Compound & Space group & Case & Method & Remark & net magnetic moment μ [μB/atom] & experiment \\
\hline
CoLaPoO$_6$ & P312 & (11$\bar{2}$0) face, slab thickness = 5.2 Å & vdW-DF2 & - & 0.2 & - \\
PtMnGe & P$\bar{6}$m2 & - & hybrid DFT (HSE06) & - & 1.4 & PtMnGe (P-62c): saturation moment per atom 1.1 μB (powder, 1.8 K, SQUID magnetometry) \\
TaZrCrC$_3$ & Imm2 & (0 1 0) face, slab thickness = 6.7 Å & HSEsol & - & 0.4 & - \\
CrZn4 & - & (110) film, about 13 Å thick ({210} on the underlying cubic axes), with Cu for the outermost Zn & DFT (r2SCAN) & - & 0.8 & - \\
FeCrSb$_4$ & P2/m & (1 1 0) face, slab thickness = 8.3 Å & hybrid DFT (HSE06) & - & 1.0 & - \\
VOF & P41212 & (001) surface, 6.1 Å film & r2SCAN+D3(BJ)-ATM & - & 0.7 & - \\
NiPd$_6$Co$_2$ & Fmmm & (0 1 0) face, slab thickness = 11.1 Å & hybrid DFT (HSE06) & doubtful: the cells may be in different spin or electronic states, so their differences needn't come from the stated change & 0.8 & - \\
CrLaCl$_5$F & I4mm & - & PBEsol+U & - & 0.4 & - \\